| compound | symmetry | system | theory | remark | result | observed |
|---|---|---|---|---|---|---|
| AgNiO2 (silver nickel oxide) | C2/c | (0 0 1) surface, 5.0 Å film | HSE12 | doubtful: this k-mesh is coarse for a metal | conduction band minimum below the vacuum level 4.90 eV | - |
| La2Rh3AlSi4 | P-4m2 | neutral Si vacancy (site 2 of 3), 30-atom cell, from the pure elements | LAK | doubtful: it includes the strain energy of another functional's geometry | energy of formation 1.13 eV | - |
| K2LiScCl6 | I4/m | (100) surface, 6.9 Å film | HSE06 hybrid DFT | - | ionization potential (IP) 7.33 eV | - |
| Zn2Ba | Imma | - | DFT (PBEsol) | - | unit-cell edge length a 4.923 Å; b lattice parameter 7.979 Å; lattice parameter c 7.449 Å; D_calc 6.086 g/cm^3; average nearest-neighbor distance 2.872 Å; smallest interatomic separation 2.680 Å | - |
| Zn5Ag4 | I4/mmm | In substitutional on Zn (next to 4 Ag and 8 Zn), 1 in 15 | r2SCAN meta-GGA | - | unit-cell edge length a 8.566 Å; lattice parameter c 3.872 Å; average bond length at the dopant site (12 nearest neighbors) 2.837 Å; atomic volume change ΔΩ/Ω0 2.264 % | - |
| Pt8Co(1 0 0) surface | I4/mmm | 8.2 Å film | DFT (PBEsol) | - | WF 5.36 eV | - |
| MoWTaSe6 | Cm | - | r²SCAN+D3(BJ) | - | average volume per atom 20.8 Å³/atom | - |
| cubic silver metaniobate | - | - | SevenNet-l3i5 (machine-learned potential) | - | average volume per atom 13.0 Å³/atom | AgNbO3 (Pbcm): volume = 12.15 Å³/atom (292 K, diffraction) |